Computed values

[DFT (r2SCAN)] Li3BaSr2P3 (R32): largest normal-mode wavenumber at the simulation cell's Brillouin-zone center = 408.3 cm^-1, alloy formation enthalpy from the P-6m2 parent compounds LiSrP and LiBaP = 8.153 meV atom⁻¹
[DFT (PBEsol)] AgBa2ReO6 (Fm-3m): volume per atom = 14.7 Å^3/atom
[DFT (LDA)] tetragonal AuSiP2 (No. 115): volume per atom = 19.0 Å^3/atom
[r2SCAN-L] tetragonal GaAl5P6 (gallium aluminum phosphide) (No. 115), pressure: 3 GPa: volume per atom = 19.7 Å^3/atom
[DFT (PBEsol)] monoclinic In3BN2P2 (No. 6): DOS within ~0.2 eV of EF = 0.082 states/eV per atom
[DFT (PBEsol)] tetragonal intermetallic Al4AuCu (No. 97): K0 = 112 GPa
[DFT (PBEsol)] B3 beryllium selenide, (111) plane strained biaxially by +2.4%, remaining dimensions unchanged: calculated minimum direct band gap = 3.824 eV; vs observed: unstrained BeSe (zincblende, F-43m): smallest direct gap = 5.5 eV (direct gap at zone centre)
[r2SCAN+SOC] tetragonal intermetallic TiPt3 (No. 139): DOS within ~0.2 eV of EF = 0.551 states/eV per atom
[DFT (r2SCAN)] BaZnGeSi2 (I-4m2): formation energy = -0.22 eV/atom
[SCAN+rVV10] cubic Cs2ScO6Cl (No. 225): calculated energy band gap = 0.26 eV
[B3LYP] monoclinic Cu2SiS3, (001) plane strained biaxially by +3%, remaining dimensions unchanged: calculated energy band gap = 2.60 eV; vs observed: unstrained Cu2SiS3 (Cc): band gap = 2.56 eV (powder)
[PET-MAD-S 1.6+D3(BJ) (machine-learned potential)] tetragonal Au2BrI (No. 113), uniaxial strain ∥ [110]: +1%, transverse dimensions constant: lowest zone-center optical phonon frequency (negative if imaginary) = 20.87 cm^-1
[DFT (PBEsol)] monoclinic MgHgS2 (magnesium mercury sulfide) (No. 12) (remark: doubtful): c = 6.600 Å
[BEEF-vdW] rhombohedral Hf3Al2B4 (hafnium aluminum boride) (No. 155), +1.6% uniaxial strain parallel to [1-100]: volume per atom = 12.6 Å^3/atom
[HSE12] yuanjiangite (AuSn), -1% uniaxial strain parallel to [0001]: calculated energy band gap = 0.00 eV; vs observed: unstrained AuSn (B8_1, P63/mmc): band gap = 0 eV (a metal, no gap)
[DFT (PBEsol)] tetragonal molybdenum disilicide (No. 123), keeping the MoAl2 lattice: ρ0λ along c = 7.975 10⁻¹⁶ Ω m²
[DFT (r2SCAN)] Sn5Se3Te2 (C2/m): formation energy = -0.34 eV/atom
[MS-PBEl] tetragonal intermetallic CaPdGa6 (No. 123) (remark: doubtful: the cell isn't fully relaxed): volume per atom = 18.9 Å^3/atom
[DFT (PBEsol)] orthorhombic ruthenium diboride (No. 59), (010) plane strained biaxially by +1%, remaining dimensions unchanged: electron-phonon coupling constant λ = 0.406, electronic mean free path at T = 300 K = 7.608 nm; vs observed: unstrained RuB2 (Pmmn): electron–phonon coupling constant = 0.45 (polycrystal, by McMillan's formula, McMillan formula)
[MS2] cubic intermetallic MgHfIrZn (No. 216): volume per atom = 16.3 Å^3/atom
[r2SCAN+D3(BJ)] ZrTiS4Br4 (C2): formation energy = -1.40 eV/atom
[DFT (PBEsol)] orthorhombic BaMgZnSe3 (barium magnesium zinc selenide) (No. 63): mean high-frequency relative permittivity = 6.714, directionally averaged long-wavelength refractive index = 2.591
[DFT (r2SCAN)] tetragonal Be2Hg2ZnS5 (beryllium mercury zinc sulfide) (No. 119), -1.2% uniaxial strain parallel to [110]: a = 3.715 Å, c = 28.27 Å, theoretical density = 5.490 g/cm³, nearest-neighbor distance averaged over all atoms = 2.281 Å, d_min(Hg–first shell) = 2.537 Å, distance from mercury to the furthest atom in its first coordination sphere = 2.539 Å
[DFT (r2SCAN)] monoclinic Cu2CdPbS2Se2 (No. 5): formation energy = -0.42 eV/atom